Calculated properties

DFT (PBEsol) gives ZrW$_{5}$N$_{6}$ (#12) a formation enthalpy of -0.37 eV per atom.
PBEsol+D3(BJ) gives ordered Mg$_{0.5}$Zn$_{0.5}$Se (#156) (ε$_{biax}$ = -0.8% in the (0001) plane) a cell volume per atom of 23.9 A^3/atom.
PET-MAD-S 1.6 (machine-learned potential) predicts that Pb$_{2}$ZnS$_{2}$Se (#156) has a cell volume per atom of 24.3 A^3/atom.
Experimentally, ZnTe (F-43m) has a highest zone-centre phonon of 176.8 cm⁻¹ (inelastic neutron scattering at room temperature). DFT (PBE) gives ZnTe (remark: without LO-TO splitting) a maximum zone-center phonon frequency (no LO-TO splitting) of 168 cm⁻¹.
DFT (r2SCAN) predicts that a two-dimensional crystal of ZrSn$_{3}$S$_{8}$ (+0.75% in-plane uniaxial strain perpendicular to the shortest lattice vector) has an EA of 5.92 eV.
SevenNet-0+D3(BJ) (machine-learned potential) predicts that Li$_{6}$LaYBi$_{4}$ (#10) has a lowest zone-center optical phonon frequency (negative if imaginary) of 27.89 cm⁻¹.
PET-MAD-S 1.6 (machine-learned potential) predicts that Hg$_{2}$CdTe$_{3}$ (#5) (ε$_{biax}$ = +2.4% in the (001) plane) has a cell volume per atom of 34.2 A^3/atom.
HSEsol predicts that a two-dimensional crystal of CrTaSe$_{4}$ (uniaxial Δa/a$_{0}$ = +1.6%, with a the shortest lattice vector) has a net magnetization of 0.47 μB per atom.